Benchmark for ThCr2Si2-type BaPd2As2

Band gap: calculated: DFT-LDA 0.00 eV; GGA-PBEsol 0.00 eV; revTPSS 0.00 eV; vdW-DF-cx 0.00 eV; BEEF-vdW 0.00 eV; HSE12s 0.00 eV; r²SCAN 0.00 eV; LDA+SOC 0.00 eV; vdW-DF 0.00 eV; TPSS 0.00 eV; HSE 0.00 eV; r²SCAN+rVV10 0.00 eV; RPBE 0.00 eV; GGA-PBE 0.00 eV | measured: 0 eV (a metal, no gap)
Lattice constant a: calculated: r²SCAN 4.494 Å; GGA-PBEsol 4.447 Å; r²SCAN+rVV10 4.486 Å; MS2 4.458 Å; DFT-LDA 4.409 Å; r²SCAN+D3 4.481 Å; LAK 4.614 Å; B3LYP 4.601 Å; GGA-PBE 4.524 Å; r²SCAN+D4 4.493 Å; HSEsol 4.453 Å; PBE0 4.495 Å; HSE 4.505 Å; rev-vdW-DF2 4.509 Å | measured: 4.486 Å (high-temperature form, ThCr2Si2 type); 4.489 Å (ThCr2Si2-type tetragonal, single crystal, 300 K, powder X-ray diffraction)
Lattice constant c: calculated: GGA-PBEsol 10.41 Å; DFT-LDA 10.29 Å; B3LYP 10.59 Å; GGA-PBE 10.64 Å; PBE0 10.34 Å; rev-vdW-DF2 10.43 Å; RPBE 10.71 Å; AM05 10.35 Å; r²SCAN+rVV10 10.4 Å; vdW-DF-cx 10.34 Å; BLYP 11.5 Å; rVV10 10.62 Å; r²SCAN 10.51 Å; HSE 10.3 Å | measured: 10.315 Å (high-temperature form, ThCr2Si2 type); 10.322 Å (ThCr2Si2-type tetragonal, single crystal, 300 K, powder X-ray diffraction)